formula	space group	case	theory	remark	result	lab value
Al3GaN4	P3m1, trigonal	at 20 GPa	HSEsol	-	calculated min. direct gap 5.346 eV	Al3GaN4 (alloy, P63mc): band gap 5.2 eV (film, doped, 295 K, photoluminescence)
Al2GaAs2Sb	Cm, monoclinic	-	PET-OMat-S (machine-learned potential)	-	elastic Debye temperature θ_D 322.2 K	-
BaTiTa2O8	P-3m1	on the lattice of BaTiV2O8	DD-r²SCANH	-	calculated min. direct gap 5.891 eV	-
GaTi6Si	P-6m2, hexagonal	-	OFR2	doubtful: it includes the strain energy of another functional's geometry	formation energy -0.40 eV/atom	-